Simulation summary

AuCrF6 [R-3]
functional: r2SCAN+U
total magnetic moment per atom: 0.12 μ_B/atom

CaPu2Se4 [I-42d]
functional: DFT (r2SCAN)
total magnetic moment per atom: 1.43 μ_B/atom

TlBeMnTe3 [Cmcm]
functional: r2SCAN+rVV10
total magnetic moment per atom: 0.67 μ_B/atom

Mn4Fe2GeSi [P-4m2]
functional: DFT (r2SCAN)
total magnetic moment per atom: 0.34 μ_B/atom

K3Ac3US8 [R-3m]
functional: r2SCAN+rVV10
total magnetic moment per atom: 0.00 μ_B/atom

CoPd5Se [P4/mmm]
functional: DFT (r2SCAN)
total magnetic moment per atom: 0.00 μ_B/atom

TiVO4 [P21/c]
functional: r2SCAN+U
total magnetic moment per atom: 0.00 μ_B/atom

Ba3SrIr2O9 [P-3m1]
functional: DFT (r2SCAN)
total magnetic moment per atom: 0.27 μ_B/atom

Cs2KRuF6 [Fm-3m]
functional: DFT (r2SCAN)
total magnetic moment per atom: 0.10 μ_B/atom

TaMnSi [Pnma]
functional: DFT (r2SCAN)
total magnetic moment per atom: 0.69 μ_B/atom

Tl3MnPu2Te6 [C2/m]
functional: r2SCAN+rVV10
total magnetic moment per atom: 1.18 μ_B/atom

SrCuMg30O32 [P4/mmm]
functional: r2SCAN+U
total magnetic moment per atom: 0.00 μ_B/atom

Ba6AlSb2 [P-62m]
functional: r2SCAN+rVV10
total magnetic moment per atom: 0.09 μ_B/atom

CaCu3Ga2Ru2O12 [Pn-3]
functional: DFT (r2SCAN)
total magnetic moment per atom: 0.15 μ_B/atom

MnNi6Al [P4/mmm]
functional: DFT (r2SCAN)
total magnetic moment per atom: 0.80 μ_B/atom
expt.: Mn0.5Al0.5Ni3 (alloy, Pm-3m): saturation moment per atom = 0.465 μB (Spontaneous magnetisation extrapolated to 0 K)

KCaMoCl6 [P-31c]
functional: r2SCAN+U+rVV10
total magnetic moment per atom: 0.33 μ_B/atom

NiRh5 [Pmmm]
functional: DFT (r2SCAN)
total magnetic moment per atom: 0.00 μ_B/atom

Cs3Rb2NpF9 [P-3m1]
functional: r2SCAN+U
total magnetic moment per atom: 0.20 μ_B/atom

CaCrO3 [P-1]
functional: r2SCAN+U
total magnetic moment per atom: 0.00 μ_B/atom

K7N12Cl [R-3]
functional: DFT (r2SCAN)
total magnetic moment per atom: 0.30 μ_B/atom

BaSr12Ag6 [Im-3]
functional: DFT (r2SCAN)
total magnetic moment per atom: 0.00 μ_B/atom

Cs4EuMg3F12 [R-3m]
functional: DFT (r2SCAN)
total magnetic moment per atom: 0.35 μ_B/atom

TlCrGe2Br8 [P-3]
functional: r2SCAN+U+rVV10
total magnetic moment per atom: 0.25 μ_B/atom

Rb2NpCl8 [C2/m]
functional: r2SCAN+U
total magnetic moment per atom: 0.27 μ_B/atom

CsNiFe2Cl8 [C2/m]
functional: r2SCAN+U+rVV10
total magnetic moment per atom: 0.58 μ_B/atom

Li4AlCr3O8 [P2/m]
functional: r2SCAN+U
total magnetic moment per atom: 0.00 μ_B/atom

La21Mo8C12Bi7 [Fm-3m]
functional: DFT (r2SCAN)
total magnetic moment per atom: 0.00 μ_B/atom

Sc5NbCo6 [Immm]
functional: DFT (r2SCAN)
total magnetic moment per atom: 0.23 μ_B/atom

ZrMn2 [R-3m]
functional: DFT (r2SCAN)
total magnetic moment per atom: 0.72 μ_B/atom

RbAg2IrCl8 [P-1]
functional: r2SCAN+rVV10
total magnetic moment per atom: 0.17 μ_B/atom

FeCo5In4 [P4/mmm]
functional: DFT (r2SCAN)
total magnetic moment per atom: 0.57 μ_B/atom

Tl3Sc2PaTe6 [C2/m]
functional: r2SCAN+rVV10
total magnetic moment per atom: 0.17 μ_B/atom